Calculations on Sr<sub>8</sub>ZnGa<sub>2</sub> (space group C2/m, No. 12) with r2SCAN yield a mean atomic volume of 38.9 Å3/atom.

With r²SCAN+rVV10, we obtain for La<sub>6</sub>Al<sub>3</sub>Se<sub>14</sub> (space group P3, No. 143) a mean atomic volume of 26.1 Å3/atom.

In the lab, C3H6N10O (P21/c) shows a volume of 10.10 Å³/atom (293 K, diffraction). With r²SCAN+rVV10, we obtain for C<sub>3</sub>H<sub>6</sub>N<sub>10</sub>O (space group P2<sub>1</sub>/c, No. 14) a mean atomic volume of 9.6 Å3/atom.

Calculations on CaCrNpO<sub>6</sub> (space group P-31c, No. 163) with r²SCAN+U yield a mean atomic volume of 13.3 Å3/atom.

With r²SCAN+U, we obtain for AcFe<sub>2</sub>RhO<sub>6</sub>(O<sub>2</sub>) (space group P2/m, No. 10) a mean atomic volume of 13.3 Å3/atom.

In the lab, Ta2O5 (Pmmm) shows a volume of 12.73 Å³/atom (diffraction). Calculations on Ta<sub>2</sub>O<sub>5</sub> (tantala) (space group C2/m, No. 12) with r²SCAN+rVV10 yield a mean atomic volume of 13.7 Å3/atom.

With r²SCAN+rVV10, we obtain for LaIn<sub>3</sub>Se<sub>6</sub> (space group P2<sub>1</sub>/m, No. 11) a mean atomic volume of 25.6 Å3/atom.

Calculations on AgHf4S8 (space group R-3m) with r2SCAN yield a mean atomic volume of 22.9 Å3/atom.

Calculations on Pd<sub>4</sub>Ag<sub>3</sub>Bi (space group I4/mmm, No. 139) with r2SCAN yield a mean atomic volume of 17.0 Å3/atom.

With r²SCAN+U+rVV10, we obtain for Rb<sub>2</sub>Fe<sub>2</sub>I<sub>7</sub> (space group Cm, No. 8) a mean atomic volume of 45.5 Å3/atom.

Calculations on Zr<sub>2</sub>IrGa<sub>2</sub> (space group P4/mbm, No. 127) with r2SCAN yield a mean atomic volume of 17.5 Å3/atom.

With r2SCAN, we obtain for V<sub>7</sub>Os (space group I4/mmm, No. 139) a mean atomic volume of 13.2 Å3/atom.

Calculations on Ag<sub>2</sub>PoAt (space group P-1, No. 2) with r²SCAN+rVV10 yield a mean atomic volume of 31.0 Å3/atom.

With r2SCAN, we obtain for VCu<sub>5</sub>Al<sub>2</sub> (space group P4/mmm, No. 123) a mean atomic volume of 12.6 Å3/atom.

Calculations on CuScSnS<sub>3</sub> (space group Pnma, No. 62) with r2SCAN yield a mean atomic volume of 20.9 Å3/atom.

With r2SCAN, we obtain for Sc<sub>6</sub>In<sub>2</sub>C (space group Fm-3m, No. 225) a mean atomic volume of 20.8 Å3/atom.